Computed values

With DFT-PBEsol, we obtain for Hf1 O8 Ti2 W1 (space group Pm) (uniaxially strained by -3% along [100]) a density of states within about 0.4 eV of the Fermi energy of 0.478 states/eV per atom, an E_strained − E_unstrained of 4.082 meV/atom and a uniaxial stress (tension positive) of -3.603 GPa.
Calculations on N3 Nb2 Ta1 (space group Immm) (under an applied pressure of 6 GPa) with LDA (VWN) yield a density of states within about 0.2 eV of the Fermi energy of 0.450 states/eV per atom.
Experimentally, Sn3N4 (γ, spinel, Fd-3m) has a bulk modulus of 149 GPa (equation of state). Calculations on Sn3N4 (space group P31c) with MACE-MPA-0 (machine-learned potential) yield a bulk modulus K of 112 GPa.
Calculations on MgTlH3 (space group Pm-3m) with PET-OMAD-S (machine-learned potential) yield a polycrystalline shear modulus in the Voigt-Reuss-Hill approximation of 21.78 GPa, an isotropic Young's modulus in the Voigt–Reuss–Hill (VRH) scheme of 55.50 GPa, a C11 of 68.86 GPa, a C12 of 26.92 GPa and a C44 of 22.35 GPa.
Calculations on Al5 Nb1 (space group P-3m1) with DFT (r2SCAN) (remark: without LO-TO splitting) yield a highest phonon wavenumber at q = 0 (without LO–TO splitting) of 373 cm-1.
With DFT-PBE, we obtain for La2 Lu2 O9 Y2 (space group P3m1) (uniaxially strained by +2.4% along [0001]) a computed energy gap of 3.59 eV.
With MACE-MPA-0 (machine-learned potential), we obtain for Al1 Mg1 (space group Pm-3m) an E_f of 0.06 eV/atom.
Experimentally, ScN (Fm-3m) has a bulk modulus of 221 GPa (powder, synchrotron XRD in a diamond anvil cell to 53.9 GPa). With PET-MAD-S 1.6 (machine-learned potential), we obtain for cubic scandium nitride a bulk modulus K of 203 GPa.
Calculations on Ca1 Cr3 Mn4 O12 (space group Im-3) with PBE+U yield an E_f of -2.11 eV/atom.
With PET-OMat-S (machine-learned potential), we obtain for ordered Sn0.5Ge0.5 (space group P6_3/mmc) an E_f of 0.19 eV/atom.
Calculations on Fe5 Mn1 (space group P-3m1) (under biaxial strain of +1.5% in the (0001) plane, other dimensions fixed) with DFT-PBEsol yield a density of states within about 0.2 eV of the Fermi energy of 1.078 states/eV per atom, a spin polarisation in the vicinity of the Fermi level of 46.19 %, a maximum spin magnetic moment on a single atom of 2.144 μ_B and an average in-plane stress (tensile positive) of 7.972 GPa.
Calculations on Cu2 Mn1 O4 Sn1 (space group Pmn2_1) with PBE+U yield an E_f of -1.32 eV/atom.
Calculations on Hg1 N1 P1 Si1 (space group P3m1) (uniaxially strained by -0.75% along [11-20]) with HSE06+D3(BJ) yield a computed energy gap of 0.86 eV.
Calculations on ordered Ta0.5Nb0.5VO5 (space group P4) with DFT-PBEsol yield a V/N of 13.2 Å3/atom.
Calculations on Cd4SSe3 (space group Cm) with PET-MAD-S 1.6 (machine-learned potential) yield a V/N of 27.9 Å3/atom.
With DFT-PBE, we obtain for La5 O9 Y1 (space group P3m1) (strained +2.25% in shear between [0001] and [1-100]) an average nearest-neighbor distance of 2.397 Å, a minimum first-shell distance around La of 2.340 Å and a longest La bond length in the first coordination shell of 2.816 Å.
Calculations on GeSb2S4 (space group I-4m2) with PET-MAD-S 1.6 (machine-learned potential) (remark: without LO-TO splitting) yield a highest phonon wavenumber at q = 0 (without LO–TO splitting) of 228 cm-1.
Experimentally, unstrained CsAu (Pm-3m) has a volume of 38.60 Å³/atom (293 K, diffraction). With DFT-PBE, we obtain for CsCl-type cesium auride (uniaxially strained by -1.2% along [001]) a V/N of 41.5 Å3/atom.
With GFN1-xTB (tight binding), we obtain for ordered Si0.5Ge0.5 (space group Ama2) a V/N of 23.1 Å3/atom.
With PET-OMat-S (machine-learned potential), we obtain for Au1 Cs2 Ga1 I6 (space group P4/mmm) an E_f of -0.90 eV/atom.
Experiment gives In6Se7 (P21/m) a = 9.433, b = 4.068 Å (300 K, powder X-ray diffraction, on the paper's own axes). Calculations on In6Se7 (space group P21/m) with DFT-PBEsol yield a unit cell dimension a of 9.405 Å, a lattice parameter b of 4.069 Å, a c-axis length of 17.50 Å, a D_calc of 6.262 g/cm³, an average nearest-neighbor distance of 2.721 Å and a conventional-cell β of 100.6 deg.
Calculations on ordered MoSSe0.5Te0.5 (space group P3m1) (uniaxially strained by +1% along [11-20]) with DFT (LDA) yield a computed energy gap of 0.26 eV.
With rev-vdW-DF2, we obtain for SnPbO2 (space group Cm) an average distance from the Pb site to its 2 nearest neighbors of 2.294 Å.
Calculations on cubic tin monophosphide with PET-OMat-S (machine-learned potential) yield a bulk modulus K of 66 GPa.